First-principles data

crystal; space group; method; volume [Å³ per atom]; observed
MgLa2TiO6; R-3; r2SCAN; 12; MgLa2TiO6 (P21/c): volume = 12.10 Å³/atom (diffraction)